Computed values

Crystal & Space group & Functional & Result & measured \\
\hline
Ba$_{6}$Al$_{5}$N & R$\bar{3}$c & DFT-r2SCAN & states at the Fermi level 0.53 per eV per atom & - \\
Mo3Fe & Cmmm & DFT-r2SCAN & colour CIELAB (L*) 82; colour CIELAB (a*) 2; colour CIELAB (b*) 3; colour CIELAB (C*) 3 & - \\
TiRu$_{4}$Al$_{3}$ & I4/mmm & DFT-r2SCAN & unscreened plasma energy of free electrons 5.33 eV; least unscreened plasma energy over polarisations 4.72 eV; lowest plasmon 19.77 eV; sunlight absorbed by an opaque piece 44 %; daylight through a 10 nm film 36 %; width of hyperbolic range 0.00 eV & - \\
CsPbAlTe$_{3}$ & Cmcm & r2SCAN+rVV10 & electrons per atom (filled shells, Te 5s) 1.7; band centre from the valence band top (filled shells, Te 5s) -10.71 eV; electrons per atom (filled shells, Te 5p) 4.6; band centre from the valence band top (filled shells, Te 5p) -2.07 eV & - \\
LaYRhPd & F$\bar{4}$3m & DFT-r2SCAN & formation energy -0.77 eV/atom & - \\
FrCeCdTe$_{3}$ & Cmcm & r2SCAN+rVV10 & energy above hull 0.0 meV/atom; density 5.99 g/cm³; formation energy with spin-orbit coupling -1.296 eV/atom & - \\
Ba$_{2}$CuWO$_{6}$ & I4/mmm & DFT-r2SCAN & electron density of states mass 8.7 m_e; effective density of conduction states at 300 K 6.4e+20 per cm³; distance to the next conduction band of its spin 1.56 eV; hole mass 1.9 m_e; hole density of states mass 7.6 m_e; effective density of valence states at 300 K 5.2e+20 per cm³ & - \\
EuMgNiH$_{4}$ & P2$_{1}$3 & DFT-r2SCAN & volume 11.1 Å³/atom & volume = 11.47 Å³/atom (diffraction) \\
Li$_{2}$Mg$_{3}$H$_{8}$ & Cmce & r2SCAN + spin-orbit coupling & valence spin splitting 0.00 meV; valence spin splitting coefficient α 0.00 eV Å; conduction spin splitting 0.00 meV; conduction spin splitting coefficient α 0.00 eV Å & - \\
MnSnO$_{4}$ & I4$_{1}$md & r2SCAN+U & elastic constant (C11) 444 GPa; elastic constant (C12) 21.6 GPa; elastic constant (C13) 147 GPa; elastic constant (C33) 464 GPa; elastic constant (C44) 120 GPa; elastic constant (C66) 30.4 GPa & - \\
La2GaSn & Amm2 & DFT-r2SCAN & mean interband ε2 from 800 to 2500 nm 16 & - \\
K$_{2}$GeBr$_{4}$ & Fdd2 & DFT-HSE06 & calculated least direct gap 4.18 eV; calculated band gap with spin-orbit coupling 4.05 eV & - \\